DFT results

[r²SCAN] PbCu2O2(OH)2 (Cc, No. 9): V/N = 11.9 Å^3/atom
[GGA-PBE] HfRuP (P-62m): V/N = 15.1 Å^3/atom
[r2SCAN+U] potassium palladium chromium fluoride (KPdCrF6) (R-3m, No. 166): V/N = 14.9 Å^3/atom
[r2SCAN+rVV10] platinum dibromide (C2/c, No. 15): V/N = 27.1 Å^3/atom
[r2SCAN+rVV10] RbBeP (Cmce): V/N = 23.6 Å^3/atom
[r²SCAN] CaGeF6 (R-3): V/N = 14.4 Å^3/atom
[GGA-PBE] CuInTe2 (Pna21): V/N = 31.3 Å^3/atom; vs expt.: CuInTe2 (I-42d): volume = 29.33 Å³/atom (diffraction)
[r2SCAN+rVV10] silver telluride (Ag17Te2) (P-1, No. 2), ISPIN = 1: V/N = 19.2 Å^3/atom